Calculated properties

Crystal  Space group  Method  Remark  ΔE_f [eV/atom]  experiment
Ra2Be4AsP3  Amm2  HSE  -  -0.73  -
AgAuI2  P63/mmc  GGA-PBEsol  -  -0.15  -
SbSeS  Cm  rev-vdW-DF2  -  -0.22  -
TlCuS  P4/nmm  DFT-LDA  -  -0.29  formation enthalpy -88.31 kJ/mol (298 K, EMF of cells with a Cu+ solid electrolyte)
Ca3Ga3Ge2SbO14  P321  MACE-MPA-0 (machine-learned potential)  -  -2.31  -
CaNbNO2  P4mm  MACE-MPA-0 (machine-learned potential)  -  -2.26  -
Ba2TiS2Te2  I4/mmm  HSE  doubtful: it includes the strain energy of another functional's geometry  -1.77  -
HfMnCoGe  F-43m  HSE  -  0.07  -
Hf3Se5Te  P3m1  HSE06+D3(BJ)  doubtful: it includes the strain energy of another functional's geometry  -1.43  -
K2NaInI4  P2/m  PET-MAD-S 1.6 (machine-learned potential)  -  -1.45  -
TaZrC2  Pmmn  rSCAN  doubtful: it includes the strain energy of another functional's geometry  -0.94  -
HfGeS  P4/nmm  rev-vdW-DF2  -  -1.20  -